DFT results

When PbZrO$_{4}$ (P2/c) is calculated with HSE, the calculated least direct gap is 3.43 eV.

We ran r²SCAN on Ti$_{6}$Hg$_{2}$PbC$_{3}$ (P6$_{3}$/mmc) and found that its energy of formation is -0.68 eV/atom.

When In2Mo2N3 (P-6m2) is calculated with r2SCAN+rVV10, the net moment is 0.00 μB/atom.

We ran HSE06 (on a learned potential's structures, which DFT didn't relax again where its forces were small, with any size correction from that potential's own relaxations, and in HSE06's lattice) on MgNb2O6 (I41/amd) (ion: O, by: vacancy, directions: 1) (remark: here with no correction for the supercell's size) and found that its migration barrier for O by vacancies along the easiest path, by HSE06 is 0.33 eV.

We ran HSE on Mg$_{2}$Si$_{2}$AsP$_{3}$ (C2) and found that its calculated band gap is 1.93 eV.

When ThRu2Si2 (I4/mmm) is calculated with r²SCAN, the net moment is 0.00 μB/atom.

When Rb2NiAl4Si2 (I4/mmm) is calculated with r2SCAN+rVV10, the volume is 22.0 Å³/atom.

When a (2 1 1) slab of cubic antiperovskite Ca3AuN is calculated with GGA-PBEsol, the surface energy is 0.85 J/m2.

When nickel(II) metavanadate (C2/m) (element: Li) is calculated with the filling of voids (a learned potential's choice of filling), the Li atoms taken up per formula unit is 2.

When Ra$_{2}$Hf$_{6}$N$_{9}$ (P-31m) is calculated with r²SCAN, the energy of formation is -1.67 eV/atom.

When Fe$_{5}$AlSi$_{4}$ (P4/mmm) is calculated with r²SCAN, the volume is 10.4 Å³/atom.

We ran r²SCAN on Ga$_{3}$AsS$_{3}$ (Pmn2$_{1}$) and found that its bulk modulus is 41 GPa.

When the (011) surface of LiCa6LaTi8O24 (Pm) is calculated with r²SCAN, the surface energy is 1.28 J/m2.

We ran r2SCAN+rVV10 on rhombohedral diantimony tritelluride (R-3m) and found that its net moment is 0.00 μB/atom.

When Mg$_{20}$Sb$_{13}$ (P-1) is calculated with r2SCAN+rVV10, the shear modulus is 16 GPa and the Young's modulus is 43 GPa.

When Ca$_{6}$FeCrN$_{6}$ (Amm2) is calculated with r²SCAN, the bulk modulus is 94 GPa.

When the (211) surface of Ga$_{5}$SbAs$_{4}$ (I-4) is calculated with r2SCAN+rVV10, the surface energy is 0.94 J/m2.

We ran r2SCAN+U ΔSCF, scaled to measurement on Cs2NaCaH5 (I4mm) and found that its estimated energy of Ce³⁺'s lowest 4f-5d absorption is 2.47 eV.

When double perovskite Ca$_{2}$MgTeO$_{6}$ (ion: O, by: vacancy, directions: 1) is calculated with a learned potential (on structures that it relaxed and DFT didn't), the migration barrier for O by vacancies along the easiest path, by a learned potential is 1.80 eV.

When Ba$_{2}$MgO$_{2}$I$_{2}$ (I4/mmm) is calculated with r²SCAN, the volume is 26.7 Å³/atom.

We ran HSE on double perovskite Ca$_{2}$InTaO$_{6}$ and found that its net moment is 0.00 μB/atom.

We ran r2SCAN+rVV10 on Na$_{2}$Ti$_{5}$B$_{12}$ (R-3m) and found that its net moment is 0.00 μB/atom.

We ran the study of a defect (r2SCAN+rVV10, against HSE06's band edges) on a hydrogen interstitial (H$_{\mathrm{i}}$) in TlYTeSe (P2$_{1}$/m) and found that its defect's formation energy in mid-gap, under the growth that favours it is 1.40 eV.

When a gallium interstitial (Ga$_{\mathrm{i}}$) in Ca$_{3}$Al$_{2}$P$_{4}$ (C2/c) is calculated with the study of a defect (r2SCAN, against HSE06's band edges), the defect's formation energy in mid-gap, under the growth that favours it is 2.30 eV and the interstitial's formation energy in mid-gap, from its element is 2.25 eV.

When NaNd$_{2}$FeO$_{6}$ (Cm) is calculated with r2SCAN+U, the volume is 15.2 Å³/atom.

We ran r²SCAN on NaW$_{3}$C$_{2}$N$_{2}$ (R3m) and found that its volume is 10.7 Å³/atom.

We ran HSE on the copper niobium tungsten oxide CuNbWO6 (R3, rhombohedral) and found that its calculated band gap is 2.24 eV.

We ran HSE on hexagonal triberyllium dinitride and found that its volume is 6.7 Å³/atom. Experimentally, Be3N2 (Ia-3) has a volume of 6.75 Å³/atom (diffraction).

When Ca2BN2H (Pnma) is calculated with r²SCAN, the density is 2.39 g/cm³ and the cohesive energy is 4.89 eV/atom. Experiment gives it a density of 2.365 g/cm³ (orthorhombic, calculated from X-ray cell).

We ran r2SCAN+rVV10 on ZrNb$_{21}$S$_{36}$F$_{7}$ (Cm) (no spin) and found that its volume is 24.4 Å³/atom.

We ran r²SCAN on Co$_{2}$NiGe$_{3}$ (C2/m) and found that its volume is 13.1 Å³/atom.

We ran GGA-PBEsol on LiRuAl$_{2}$ (Fm-3m) and found that its net moment is 0.00 μB/atom.